trigonal Au3AgIn in P3m1, #156 / DFT (LDA) (remark: doubtful: it includes the strain energy of another functional's geometry) / formation enthalpy: 0.04 eV per atom
epsilon-InSe in P-6m2 / PBE+D3(BJ) / formation enthalpy: -0.47 eV per atom; vs experiment: InSe (R3m): formation enthalpy -118 kJ/mol (at 298 K)
orthorhombic TaW2Mo3 in Cmm2, #35 / MACE-MPA-0 (machine-learned potential) / formation enthalpy: -0.04 eV per atom
rock-salt hafnium(IV) carbide in Fm-3m, #225 / PET-OMat-S (machine-learned potential) / formation enthalpy: -1.01 eV per atom; vs experiment: formation enthalpy -208 kJ/mol (fcc metal sublattice, 298 K)
tetragonal LaSn2Pb in P4/mmm, #123 / DFT (r2SCAN) (remark: doubtful: it includes the strain energy of another functional's geometry) / formation enthalpy: -0.56 eV per atom
monoclinic WReSe4 in Cm, #8, 2D sheet, 1 ML / PET-MAD-S 1.6 (machine-learned potential) (remark: doubtful: it includes the strain energy of another functional's geometry) / formation enthalpy: -0.39 eV per atom
orthorhombic Fe7Co5Pt2 in Cmmm, #65 / DFT (PBEsol) (remark: doubtful: it includes the strain energy of another functional's geometry) / formation enthalpy: 0.00 eV per atom
trigonal Cu5Zn in P-3m1, #164 / BLYP (remark: doubtful: it includes the strain energy of another functional's geometry) / formation enthalpy: 0.03 eV per atom